| Crystal | Space group | experiment | Method | Remark | Result |
|---|---|---|---|---|---|
| InGaN$_{2}$ | No. 12 | - | PBE | - | Hill-averaged shear modulus G$_{H}$ 59.07 GPa; Young's modulus E in the Hill approximation 159.5 GPa |
| In2AlGaO6 | R3 | - | MACE-MPA-0 (machine-learned potential) | - | Hill-averaged shear modulus G$_{H}$ 79.49 GPa; Young's modulus E in the Hill approximation 207.9 GPa; Γ-point frequency of the computational cell's topmost phonon branch 628.9 1/cm; energy of mixing ΔE$_{mix}$ (reference states: InGaO$_{3}$ and InAlO$_{3}$, both in space group R32) -1.653 meV per atom; polycrystalline Poisson's ratio ν (Hill average) 0.307; v$_{L}$ (polycrystal) 6.752 km/s |
| InGaSeTe | No. 156 | - | PET-MAD-S 1.6+D3(BJ) (machine-learned potential) | - | Hill-averaged shear modulus G$_{H}$ 16.35 GPa; Young's modulus E in the Hill approximation 40.76 GPa; elastic tensor component C$_{11}$ 71.06 GPa; elastic tensor component C$_{12}$ 20.76 GPa; elastic tensor component C$_{13}$ 10.71 GPa; elastic tensor component C$_{33}$ 33.98 GPa |
| GaAl$_{4}$AsSb$_{4}$ | No. 1 | - | PET-OMat-S+D3(BJ) (machine-learned potential) | - | Hill-averaged shear modulus G$_{H}$ 30.72 GPa; Young's modulus E in the Hill approximation 78.03 GPa; polycrystalline Poisson's ratio ν (Hill average) 0.270; empirical Vickers hardness estimate 4.639 GPa; v$_{L}$ (polycrystal) 4.687 km/s; transverse sound velocity v$_{t}$ of the polycrystalline aggregate 2.631 km/s |
| ZrTiTa12 | R-3 | - | PET-OMAD-S (machine-learned potential) | - | Hill-averaged shear modulus G$_{H}$ 24.15 GPa; Young's modulus E in the Hill approximation 69.01 GPa; elastic tensor component C$_{11}$ 194.9 GPa; elastic tensor component C$_{12}$ 145.6 GPa; elastic tensor component C$_{13}$ 141.8 GPa; elastic tensor component C$_{33}$ 198.9 GPa |
| AlGa$_{2}$N$_{3}$ | No. 36 | - | PBEsol | - | Hill-averaged shear modulus G$_{H}$ 110.7 GPa; Young's modulus E in the Hill approximation 278.7 GPa; energy of mixing ΔE$_{mix}$ (reference states: AlN and GaN, both in space group P63mc) 2.373 meV per atom; polycrystalline Poisson's ratio ν (Hill average) 0.259; empirical Vickers hardness estimate 16.71 GPa; v$_{L}$ (polycrystal) 8.082 km/s |
| Pd5Pt3 | I4/mmm | - | EAM (force field) | - | Hill-averaged shear modulus G$_{H}$ 63.05 GPa; Young's modulus E in the Hill approximation 174.8 GPa; Γ-point frequency of the computational cell's topmost phonon branch 225.7 1/cm; alloy formation energy referenced to the Fm-3m phases of platinum and palladium 14.40 meV per atom; polycrystalline Poisson's ratio ν (Hill average) 0.386; v$_{L}$ (polycrystal) 4.641 km/s |
| Sb$_{2}$STe$_{2}$ | No. 12 | - | PET-MAD-S 1.6+D3(BJ) (machine-learned potential) | - | Hill-averaged shear modulus G$_{H}$ 17.29 GPa; Young's modulus E in the Hill approximation 43.27 GPa |
| TaWMoSi6 | Fmm2 | - | PET-MAD-S 1.6 (machine-learned potential) | - | Hill-averaged shear modulus G$_{H}$ 159.8 GPa; Young's modulus E in the Hill approximation 369.6 GPa; polycrystalline Poisson's ratio ν (Hill average) 0.156; v$_{L}$ (polycrystal) 6.784 km/s; transverse sound velocity v$_{t}$ of the polycrystalline aggregate 4.330 km/s; Debye temperature from elastic wave velocities 593.2 K |
| B$_{4}$Sb$_{3}$As | No. 215 | - | AM05 | - | Hill-averaged shear modulus G$_{H}$ 93.66 GPa; Young's modulus E in the Hill approximation 219.6 GPa; energy of mixing ΔE$_{mix}$ (reference states: BSb and BAs, both in space group F-43m) 42.64 meV per atom; polycrystalline Poisson's ratio ν (Hill average) 0.172; empirical Vickers hardness estimate 14.14 GPa; v$_{L}$ (polycrystal) 6.289 km/s |
| Cu$_{6}$Zn | No. 12 | - | PET-OMat-S (machine-learned potential) | - | Hill-averaged shear modulus G$_{H}$ 42.99 GPa; Young's modulus E in the Hill approximation 116.5 GPa |
| rocksalt barium monoxide | No. 225 | shear modulus = 35.55 GPa (rock salt, single crystal, 298 K, Hill average from single-crystal constants, ultrasonic pulse), C11 = 121 GPa (rocksalt), C12 = 48.1 GPa (single crystal, 293 K, ultrasonic), C44 = 34.4 GPa (cubic, single crystal, 298 K), Poisson's ratio = 0.287 (rock salt, 296 K, adiabatic, Hill average of single-crystal constants, ultrasonic pulse) | MACE-MPA-0 (machine-learned potential) | - | Hill-averaged shear modulus G$_{H}$ 34.24 GPa; Young's modulus E in the Hill approximation 87.14 GPa; elastic tensor component C$_{11}$ 113.8 GPa; elastic tensor component C$_{12}$ 38.85 GPa; elastic tensor component C$_{44}$ 32.24 GPa; polycrystalline Poisson's ratio ν (Hill average) 0.273 |
| ScAl$_{2}$InN$_{4}$ | No. 8 | - | PET-OMat-S (machine-learned potential) | - | Hill-averaged shear modulus G$_{H}$ 87.08 GPa; Young's modulus E in the Hill approximation 218.6 GPa; Γ-point frequency of the computational cell's topmost phonon branch 672.9 1/cm; energy of mixing ΔE$_{mix}$ (reference states: Sc$_{3}$InN$_{4}$ and Al$_{3}$InN$_{4}$, both in space group C2/m) 52.40 meV per atom; polycrystalline Poisson's ratio ν (Hill average) 0.255; v$_{L}$ (polycrystal) 7.042 km/s |
| Al3InSbAs3 | R3m | - | MACE-MPA-0 (machine-learned potential) | - | Hill-averaged shear modulus G$_{H}$ 27.09 GPa; Young's modulus E in the Hill approximation 70.90 GPa; Γ-point frequency of the computational cell's topmost phonon branch 318.1 1/cm; energy of mixing ΔE$_{mix}$ (reference states: Al$_{3}$InSb$_{4}$ and Al$_{3}$InAs$_{4}$, both in space group P-43m) 23.85 meV per atom |
| Os$_{2}$Ru$_{2}$GeSn$_{3}$ | No. 1 | - | MACE-MPA-0 (machine-learned potential) | - | Hill-averaged shear modulus G$_{H}$ 75.80 GPa; Young's modulus E in the Hill approximation 196.5 GPa; Γ-point frequency of the computational cell's topmost phonon branch 231.8 1/cm; energy of mixing ΔE$_{mix}$ (reference states: Ru$_{4}$GeSn$_{3}$ and Os$_{4}$GeSn$_{3}$, both in space group R3) -7.355 meV per atom; polycrystalline Poisson's ratio ν (Hill average) 0.296; v$_{L}$ (polycrystal) 4.562 km/s |
| ScInGaN$_{3}$ | No. 156 | - | MACE-MPA-0 (machine-learned potential) | - | Hill-averaged shear modulus G$_{H}$ 87.24 GPa; Young's modulus E in the Hill approximation 226.5 GPa; elastic tensor component C$_{11}$ 339.7 GPa; elastic tensor component C$_{12}$ 135.2 GPa; elastic tensor component C$_{13}$ 94.50 GPa; elastic tensor component C$_{33}$ 356.8 GPa |
| MnFeNi$_{2}$ | No. 47 | - | MEAM (force field) | not the ground state | Hill-averaged shear modulus G$_{H}$ 69.28 GPa; Young's modulus E in the Hill approximation 183.4 GPa |
| Co$_{4}$NiPt$_{2}$Cu$_{5}$ | No. 25 | - | PET-OMat-S (machine-learned potential) | - | Hill-averaged shear modulus G$_{H}$ 61.09 GPa; Young's modulus E in the Hill approximation 163.9 GPa; Γ-point frequency of the computational cell's topmost phonon branch 252.8 1/cm; energy of mixing ΔE$_{mix}$ (reference states: Co$_{4}$Ni$_{3}$Cu$_{5}$ and Co$_{4}$Pt$_{3}$Cu$_{5}$, both in space group Pmm2) -12.82 meV per atom; polycrystalline Poisson's ratio ν (Hill average) 0.342; v$_{L}$ (polycrystal) 4.728 km/s |
| Al2PSb | Pmm2 | - | PET-OMat-S (machine-learned potential) | - | Hill-averaged shear modulus G$_{H}$ 34.87 GPa; Young's modulus E in the Hill approximation 87.92 GPa; polycrystalline Poisson's ratio ν (Hill average) 0.261; empirical Vickers hardness estimate 5.265 GPa; v$_{L}$ (polycrystal) 5.614 km/s; transverse sound velocity v$_{t}$ of the polycrystalline aggregate 3.194 km/s |
| Ge5SiN8 | I-4 | - | PBEsol | - | Hill-averaged shear modulus G$_{H}$ 106.6 GPa; Young's modulus E in the Hill approximation 272.4 GPa; elastic tensor component C$_{11}$ 281.9 GPa; elastic tensor component C$_{12}$ 164.7 GPa |
| Ga$_{6}$AlIn$_{5}$As$_{3}$Sb$_{9}$ | No. 8 | - | PET-OMat-S (machine-learned potential) | - | Hill-averaged shear modulus G$_{H}$ 24.04 GPa; Young's modulus E in the Hill approximation 60.83 GPa; Γ-point frequency of the computational cell's topmost phonon branch 298.0 1/cm; energy of mixing ΔE$_{mix}$ (reference states: Ga$_{2}$Al$_{2}$AsSb$_{3}$ and Ga$_{2}$In$_{2}$AsSb$_{3}$, both in space group R3m) -1.424 meV per atom; polycrystalline Poisson's ratio ν (Hill average) 0.265; empirical Vickers hardness estimate 3.631 GPa |
| PdNi | No. 164 | - | MEAM (force field) | - | Hill-averaged shear modulus G$_{H}$ 65.10 GPa; Young's modulus E in the Hill approximation 174.9 GPa; elastic tensor component C$_{11}$ 302.1 GPa; elastic tensor component C$_{12}$ 159.7 GPa; elastic tensor component C$_{13}$ 117.0 GPa; elastic tensor component C$_{33}$ 291.6 GPa |
| NaAg$_{3}$F$_{4}$ | No. 221 | - | PET-MAD-S 1.6 (machine-learned potential) | - | Hill-averaged shear modulus G$_{H}$ 6.77 GPa; Young's modulus E in the Hill approximation 19.65 GPa; Γ-point frequency of the computational cell's topmost phonon branch 247.2 1/cm; energy of mixing ΔE$_{mix}$ (reference states: AgF and NaF, both in space group Fm-3m) 27.23 meV per atom; polycrystalline Poisson's ratio ν (Hill average) 0.451 |
| In$_{5}$GaP$_{6}$ | No. 156 | - | PET-OMat-S (machine-learned potential) | - | Hill-averaged shear modulus G$_{H}$ 32.65 GPa; Young's modulus E in the Hill approximation 82.87 GPa; elastic tensor component C$_{11}$ 108.3 GPa; elastic tensor component C$_{12}$ 38.05 GPa; elastic tensor component C$_{13}$ 31.01 GPa; elastic tensor component C$_{33}$ 122.0 GPa |
| Zn3SeTe2 | Imm2 | - | MACE-MPA-0 (machine-learned potential) | - | Hill-averaged shear modulus G$_{H}$ 22.16 GPa; Young's modulus E in the Hill approximation 57.64 GPa |
| Ga6Te4SeS | Cm | - | PET-MAD-S 1.6+D3(BJ) (machine-learned potential) | - | Hill-averaged shear modulus G$_{H}$ 13.31 GPa; Young's modulus E in the Hill approximation 32.83 GPa; Γ-point frequency of the computational cell's topmost phonon branch 331.0 1/cm; energy of mixing ΔE$_{mix}$ (reference states: Ga$_{3}$Te$_{2}$Se and Ga$_{3}$Te$_{2}$S, both in space group C2/m) 0.473 meV per atom; polycrystalline Poisson's ratio ν (Hill average) 0.234 |
| CdMnTe$_{2}$ | No. 164 | - | MACE-MPA-0 (machine-learned potential) | - | Hill-averaged shear modulus G$_{H}$ 12.01 GPa; Young's modulus E in the Hill approximation 33.26 GPa; elastic tensor component C$_{11}$ 64.45 GPa; elastic tensor component C$_{12}$ 40.75 GPa; elastic tensor component C$_{13}$ 38.57 GPa; elastic tensor component C$_{33}$ 70.36 GPa |
| ZrSiN$_{2}$O | No. 9 | - | MACE-MPA-0 (machine-learned potential) | - | Hill-averaged shear modulus G$_{H}$ 38.87 GPa; Young's modulus E in the Hill approximation 105.3 GPa; Γ-point frequency of the computational cell's topmost phonon branch 833.4 1/cm |
| GaAl3Sb4 | Pm | - | PET-MAD-S 1.6 (machine-learned potential) | - | Hill-averaged shear modulus G$_{H}$ 28.10 GPa; Young's modulus E in the Hill approximation 71.22 GPa; polycrystalline Poisson's ratio ν (Hill average) 0.267; empirical Vickers hardness estimate 4.243 GPa; v$_{L}$ (polycrystal) 4.432 km/s; transverse sound velocity v$_{t}$ of the polycrystalline aggregate 2.498 km/s |
| Al$_{12}$AgAu$_{3}$ | No. 229 | - | EAM (force field) | - | Hill-averaged shear modulus G$_{H}$ 24.37 GPa; Young's modulus E in the Hill approximation 67.10 GPa; Γ-point frequency of the computational cell's topmost phonon branch 265.2 1/cm; energy of mixing ΔE$_{mix}$ (reference states: Al$_{3}$Ag and Al$_{3}$Au, both in space group Pm-3m) -1.900 meV per atom; polycrystalline Poisson's ratio ν (Hill average) 0.377; v$_{L}$ (polycrystal) 4.419 km/s |
| cubic strontium stannate | No. 221 | - | r²SCAN+D3(BJ) | - | Hill-averaged shear modulus G$_{H}$ 105.3 GPa; Young's modulus E in the Hill approximation 262.9 GPa; elastic tensor component C$_{11}$ 335.6 GPa; elastic tensor component C$_{12}$ 93.38 GPa; elastic tensor component C$_{44}$ 95.92 GPa; polycrystalline Poisson's ratio ν (Hill average) 0.248 |
| rocksalt hafnium monocarbide | No. 225 | shear modulus = 186 GPa (average shear modulus), Young's modulus = 424 GPa (rock salt), C11 = 500 GPa (B1 NaCl, 298 K), C12 = 114 GPa (B1 NaCl, 298 K), C44 = 180 GPa (B1 NaCl, 298 K), Poisson's ratio = 0.166 (polycrystal, 95% dense, 298 K) | PET-OMAD-S (machine-learned potential) | - | Hill-averaged shear modulus G$_{H}$ 160.0 GPa; Young's modulus E in the Hill approximation 388.8 GPa; elastic tensor component C$_{11}$ 513.5 GPa; elastic tensor component C$_{12}$ 84.03 GPa; elastic tensor component C$_{44}$ 131.2 GPa; polycrystalline Poisson's ratio ν (Hill average) 0.215 |